Computed values

rev-vdW-DF2 run on sodium tin bromide NaSnBr3 (space group P21) finished: unit cell dimension a = 4.289 angstrom, b lattice parameter = 7.328 angstrom, c lattice constant = 10.42 angstrom, density = 3.953 g/cm³, average nearest-neighbour interatomic distance = 2.879 angstrom
DFT (PBEsol) run on AlB4Sb3As2 (space group R3m), +2.25% uniaxial deformation along [11-20] finished: unit cell dimension a = 3.604 angstrom, c lattice constant = 47.31 angstrom, density = 5.410 g/cm³, average nearest-neighbour interatomic distance = 2.207 angstrom, distance from arsenic to the closest atom in its first coordination shell = 2.063 angstrom, d_max from As to its first coordination shell = 2.200 angstrom
r2SCAN meta-GGA run on Mo2GaC MAX phase (space group P63/mmc), -1.6% uniaxial deformation along [0001] finished: unit cell dimension a = 3.085 angstrom, c lattice constant = 12.87 angstrom, density = 8.570 g/cm³, average nearest-neighbour interatomic distance = 2.271 angstrom, distance from gallium to the closest atom in its first coordination shell = 2.733 angstrom, d_max from Ga to its first coordination shell = 3.085 angstrom [experimental value: unstrained Mo2GaC (P63/mmc): a = 3.01, c = 13.18 Å (powder), density 8.79 g/cm³ (theoretical density from lattice parameters)]
r2SCAN meta-GGA run on Mn3Fe2Co2 intermetallic (space group Fmmm) finished: unit cell dimension a = 2.982 angstrom, b lattice parameter = 4.182 angstrom, c lattice constant = 28.72 angstrom, density = 7.316 g/cm³, average nearest-neighbour interatomic distance = 2.461 angstrom, distance from iron to the closest atom in its first coordination shell = 2.410 angstrom
DFT (PBEsol) run on Mn3Al5 intermetallic (space group Cmmm) finished: unit cell dimension a = 7.520 angstrom, b lattice parameter = 7.574 angstrom, c lattice constant = 3.760 angstrom, density = 4.648 g/cm³, average nearest-neighbour interatomic distance = 2.589 angstrom
HSE06 hybrid DFT run on InGaAl8As4P6 (space group Pm), (001) plane strained biaxially by +1.5% finished: unit cell dimension a = 6.956 angstrom, b lattice parameter = 4.011 angstrom, c lattice constant = 16.18 angstrom, density = 3.294 g/cm³, average nearest-neighbour interatomic distance = 2.407 angstrom, distance from aluminum to the closest atom in its first coordination shell = 2.353 angstrom
r2SCAN+D3(BJ) run on hafnium niobium platinum sulfide HfNbPtS6 (space group P3m1), -1% uniaxial deformation along [11-20] finished: unit cell dimension a = 3.511 angstrom, c lattice constant = 17.01 angstrom, density = 6.064 g/cm³, average nearest-neighbour interatomic distance = 2.459 angstrom, distance from hafnium to the closest atom in its first coordination shell = 2.505 angstrom, d_max from Hf to its first coordination shell = 2.514 angstrom
r2SCAN meta-GGA run on Hg2Cd3S4Te (space group R3m) finished: unit cell dimension a = 4.263 angstrom, c lattice constant = 52.34 angstrom, density = 6.013 g/cm³, average nearest-neighbour interatomic distance = 2.577 angstrom, distance from mercury to the closest atom in its first coordination shell = 2.541 angstrom, d_max from Hg to its first coordination shell = 2.839 angstrom
HSE06 hybrid DFT run on strontium magnesium oxide SrMgO4 (space group C2) finished: unit cell dimension a = 6.492 angstrom, b lattice parameter = 3.818 angstrom, c lattice constant = 6.645 angstrom, density = 3.966 g/cm³, average nearest-neighbour interatomic distance = 1.748 angstrom, β angle of the conventional unit cell = 116.6 °
rVV10 run on bismuth chromium chloride BiCrCl6 (space group C2), spin-parallel state finished: unit cell dimension a = 6.563 angstrom, b lattice parameter = 11.42 angstrom, c lattice constant = 6.149 angstrom, density = 3.658 g/cm³, average nearest-neighbour interatomic distance = 2.427 angstrom
HSE06 hybrid DFT run on Pb3SnS2Se2 (space group Pmm2) finished: unit cell dimension a = 4.250 angstrom, b lattice parameter = 6.049 angstrom, c lattice constant = 8.598 angstrom, density = 7.230 g/cm³, average nearest-neighbour interatomic distance = 2.928 angstrom, distance from lead to the closest atom in its first coordination shell = 2.944 angstrom
r2SCAN meta-GGA run on CaLaAuSSe2 (space group Cmcm) finished: unit cell dimension a = 4.129 angstrom, b lattice parameter = 13.40 angstrom, c lattice constant = 10.82 angstrom, density = 6.274 g/cm³, average nearest-neighbour interatomic distance = 2.711 angstrom, distance from gold to the closest atom in its first coordination shell = 2.581 angstrom
r2SCAN meta-GGA run on Ga5Al2P4Sb3 (space group R3m), (10-10) plane strained biaxially by -1.2% finished: unit cell dimension a = 4.083 angstrom, c lattice constant = 69.30 angstrom, density = 4.485 g/cm³, average nearest-neighbour interatomic distance = 2.419 angstrom, distance from antimony to the closest atom in its first coordination shell = 2.557 angstrom, d_max from Sb to its first coordination shell = 2.632 angstrom
HSE06+D3 run on ScBr2I (space group C2/m), (001) plane strained biaxially by +2.4% finished: unit cell dimension a = 6.929 angstrom, b lattice parameter = 12.56 angstrom, c lattice constant = 6.927 angstrom, density = 3.815 g/cm³, average nearest-neighbour interatomic distance = 2.722 angstrom, distance from iodine to the closest atom in its first coordination shell = 2.896 angstrom
r2SCAN meta-GGA run on zirconium aluminum nitride Zr3AlN (space group Cmcm), (010) plane strained biaxially by +1.6% finished: unit cell dimension a = 3.426 angstrom, b lattice parameter = 11.40 angstrom, c lattice constant = 9.131 angstrom, density = 5.858 g/cm³, average nearest-neighbour interatomic distance = 2.411 angstrom, distance from nitrogen to the closest atom in its first coordination shell = 2.273 angstrom [experimental value: Zr3AlN (Cmcm): a = 3.369, b = 11.498, c = 8.982 Å (single crystal, single-crystal X-ray diffraction, on the paper's own axes)]
r2SCAN meta-GGA run on Au2CuSn intermetallic (space group Fm-3m), under an applied pressure of 2 GPa finished: unit cell dimension a = 6.533 angstrom, density = 13.73 g/cm³, average nearest-neighbour interatomic distance = 2.829 angstrom, distance from copper to the closest atom in its first coordination shell = 2.829 angstrom, d_max from Cu to its first coordination shell = 2.829 angstrom, relative volume change = -1.772 %